First-principles data

We ran r²SCAN on Na3SbTe3 (P213) and found that its r2SCAN-calculated gap in the absence of spin-orbit effects is 1.76 eV. When CaScGaS4 (Imma) is calculated with r²SCAN, the r2SCAN-calculated gap in the absence of spin-orbit effects is 0.46 eV. When BiAuNaK (P21/m) is calculated with r²SCAN, the r2SCAN-calculated gap in the absence of spin-orbit effects is 0.78 eV. We ran r²SCAN on Mg3HfZr2N6 (C2/m) and found that its r2SCAN-calculated gap in the absence of spin-orbit effects is 1.48 eV. When KNaTl2Br8 (I-4) is calculated with r²SCAN, the r2SCAN-calculated gap in the absence of spin-orbit effects is 1.82 eV. We ran r²SCAN on CuLuSeS (P3m1) and found that its r2SCAN-calculated gap in the absence of spin-orbit effects is 1.53 eV. We ran r²SCAN on CuCs2Cl7 (I4/mmm) and found that its r2SCAN-calculated gap in the absence of spin-orbit effects is 0.95 eV. We ran r²SCAN on SrCa2PbS4 (Imma) and found that its r2SCAN-calculated gap in the absence of spin-orbit effects is 2.71 eV. We ran r²SCAN on AlRb2CsS3 (C2/m) and found that its r2SCAN-calculated gap in the absence of spin-orbit effects is 3.37 eV. We ran r²SCAN on beta-sodium thiophosphate and found that its r2SCAN-calculated gap in the absence of spin-orbit effects is 2.69 eV. In experiments on Na3PS4 (P-421c), the band gap is 4.05 eV (powder, UV-vis diffuse reflectance). We ran r²SCAN on MgAgP (F-43m) and found that its r2SCAN-calculated gap in the absence of spin-orbit effects is 0.47 eV. When CaCO3 (Pnma) is calculated with r²SCAN, the r2SCAN-calculated gap in the absence of spin-orbit effects is 5.53 eV. We ran r²SCAN on C6H12CaO12S2 (P-1) and found that its r2SCAN-calculated gap in the absence of spin-orbit effects is 4.26 eV. When C10H13Cl3S2Se (P-1) is calculated with r²SCAN, the r2SCAN-calculated gap in the absence of spin-orbit effects is 2.62 eV. When Ga3Fr2 (I4/mmm) is calculated with r²SCAN, the r2SCAN-calculated gap in the absence of spin-orbit effects is 0.10 eV. We ran r²SCAN on Ce3Ba2S8 (C2/m) and found that its r2SCAN-calculated gap in the absence of spin-orbit effects is 1.37 eV. When Ba5Ir2O9 (P321) is calculated with r²SCAN, the r2SCAN-calculated gap in the absence of spin-orbit effects is 0.45 eV. When Ga10Ba3GeO20 (C2/m) is calculated with r²SCAN, the r2SCAN-calculated gap in the absence of spin-orbit effects is 3.60 eV. When Ga9Rb2Cs (I-4m2) is calculated with r²SCAN, the r2SCAN-calculated gap in the absence of spin-orbit effects is 0.36 eV. When BaNa2As4 (C2/c) is calculated with r²SCAN, the r2SCAN-calculated gap in the absence of spin-orbit effects is 0.33 eV. When C12H24S4 (P21) is calculated with r²SCAN, the r2SCAN-calculated gap in the absence of spin-orbit effects is 4.46 eV. We ran r²SCAN on KLi3Ca4Cl12 (Im-3) and found that its r2SCAN-calculated gap in the absence of spin-orbit effects is 6.17 eV. We ran r²SCAN on TcP3 (Pnma) and found that its r2SCAN-calculated gap in the absence of spin-orbit effects is 0.51 eV. When V2O8S (Pnma) is calculated with r²SCAN, the r2SCAN-calculated gap in the absence of spin-orbit effects is 1.38 eV.